First-principles data

formula; space group; case; method; remark; result; measured
AuAlCl4; C2/m; -; B3LYP; -; theoretical E_g 2.9 eV; -
AlBe; No. 187; pressure: 16 GPa; rev-vdW-DF2; -; mean atomic volume 11 Å³/atom; -
SnTiPb2O6; No. 99; -; vdW-DF-C09; -; mean atomic volume 13 Å³/atom; -
WTaN2; No. 25; -0.5% isotropic strain within the (010) plane; DFT-PBEsol; -; "distance from tungsten to the furthest atom in its first coordination sphere 2.187 Å; strain perpendicular to the (010) plane 0.314 %"; -
Zn2Cu3; No. 166; +1.5% isotropic strain within the (0001) plane; DFT-PBE; -; "a 2.681 Å; lattice parameter c 31.86 Å; ρ_calc 8.070 g/cc; average nearest-neighbor distance 2.581 Å; d_min(Cu–first shell) 2.555 Å; distance from copper to the furthest atom in its first coordination sphere 2.681 Å"; -
BiAlPd4Y4; No. 83; ε_[100] = +3%, uniaxial; AM05; -; theoretical E_g 0.0 eV; -
SnPb7S4Se4; No. 65; -; MACE-MPA-0 (machine-learned potential); -; formation energy from the elements -0.5 eV atom⁻¹; -
Se (selenium); No. 152; ε_[0001] = +0.5%, uniaxial; PBE+D3(BJ); -; mean atomic volume 24 Å³/atom; unstrained Se (P3121): volume = 27.26 Å³/atom (diffraction)
Hg2PF; No. 160; -; DFT-PBE; -; formation energy from the elements -0.4 eV atom⁻¹; -
ordered Mg0.5Zn0.5O; No. 166; -; DFT (LDA); -; mean atomic volume 9 Å³/atom; -
In3PAsSb; No. 44; -; rev-vdW-DF2; -; lowest zone-center optical phonon frequency (negative if imaginary) 28.52 1/cm; -
In2GeSiO7; No. 8; -; SevenNet-l3i5 (machine-learned potential); -; bulk modulus 132 GPa; -
Ni2PtMn; No. 25; -; DFT-PBE; -; net spin moment 1.3 μB per atom; -
Ti4LaSr2NaO12; No. 111; +1.6% isotropic strain within the (001) plane; DFT-PBE; -; theoretical lowest direct band-gap energy E_dir 1.825 eV; -
ordered PtGe0.125Si0.875; No. 6; +1.2% isotropic strain within the (001) plane; DFT-PBE; -; "density of electronic states g(E) within roughly 0.4 eV on either side of the Fermi level 0.266 states/eV per atom; elastic strain energy 3.623 meV atom⁻¹; average in-plane normal stress (+ tensile, − compressive) 3.177 GPa"; -
CoFe2Pd; No. 156; -; WC; -; net spin moment 1.8 μB per atom; -
epsilon-cobalt monosilicide; -; +0.5% isotropic strain within the (001) plane; PBEsol0; -; theoretical E_g 0.8 eV; -
ordered K0.5Rb0.5MnF3; No. 225; +2.25% isotropic strain within the (001) plane; DFT-PBE; -; "maximum atom-resolved spin moment 4.412 Bohr magnetons; elastic strain energy 4.696 meV atom⁻¹; average in-plane normal stress (+ tensile, − compressive) 2.291 GPa"; -
Cu2O (cuprous oxide); No. 224; -; PBE0; -; theoretical E_g 2.8 eV; band gap = 2.17 eV (cuprite)
ordered SrZr0.5Hf0.5O3; No. 123; -; DFT (LDA); doubtful: it includes the strain energy of another functional's geometry; formation energy from the elements -3.8 eV atom⁻¹; -
AlHf4GeC2; No. 187; -; WC; -; theoretical E_g 0.0 eV; -
VTaN2; No. 187; +2.4% isotropic strain within the (10-10) plane; DFT-PBEsol; doubtful; density of electronic states g(E) within roughly 0.2 eV on either side of the Fermi level 0.079 states/eV per atom; -
NaTi4BiO8; R3m; -; DFT-PBE; -; "a 5.987 Å; lattice parameter c 16.59 Å; ρ_calc 5.335 g/cc; average nearest-neighbor distance 2.012 Å"; -
zinc blende aluminum phosphide; No. 216; -; DFT-PBEsol; -; mean atomic volume 20 Å³/atom; -
KCdSb; P4/nmm; +0.75% uniaxial strain along [110]; SevenNet-0+D3(BJ) (machine-learned potential); -; "elastic strain energy 0.101 meV atom⁻¹; uniaxial stress (tension positive) 0.139 GPa"; -
anti-ThCr2Si2-type Er2BiO2; I4/mmm; at 4 GPa; rSCAN; doubtful; density of electronic states g(E) within roughly 0.2 eV on either side of the Fermi level 1.976 states/eV per atom; -
Fe2Se3O9; No. 176; -; LDA+U; not the ground state; maximum atom-resolved spin moment 4.244 Bohr magnetons; -
ordered NaBr0.75Cl0.25; No. 221; -; PET-OMAD-S (machine-learned potential); -; formation energy from the elements -1.7 eV atom⁻¹; -
ordered BiTe0.5Se0.5; No. 156; -; PET-OMAD-S+D3(BJ) (machine-learned potential); -; single-crystal elastic constant C44 37.93 GPa; -
WTaSe4; No. 187; ε_[11-20] = -1%, uniaxial; DFT (LDA); -; theoretical E_g 0.0 eV; -
Ruddlesden–Popper potassium tetrafluoronickelate(II); -; -; PBEsol+U; -; maximum atom-resolved spin moment 1.847 Bohr magnetons; ordered moment = 2 μB (K2NiF4 type, for Ni)
Zn2Ni3Pd3N2; No. 99; -; DFT-PBE; -; density of electronic states g(E) within roughly 0.2 eV on either side of the Fermi level 0.608 states/eV per atom; -